- HfGeO4 (I41/amd): PBEsol volume per atom 11.5 Å³/atom; vs observed: HfGeO4 (I41/a): volume 10.34 Å³/atom (diffraction)
- Rb4PtAsP (C2/m): r2SCAN volume per atom 39.1 Å³/atom
- V2CoPd (P4/mmm): PBEsol volume per atom 12.4 Å³/atom
- Mg2Pd5Ag2Au3 (C2/m): r2SCAN volume per atom 16.1 Å³/atom
- CaAg4P2 (P4_2/mnm): PBEsol volume per atom 18.0 Å³/atom
- CaY2AlO (P4/mmm): HSE06 volume per atom 21.3 Å³/atom
- Na2BaSiSe4 (I-42m): PBEsol volume per atom 27.3 Å³/atom
- TaNiPdAu (F222): BEEF-vdW volume per atom 15.4 Å³/atom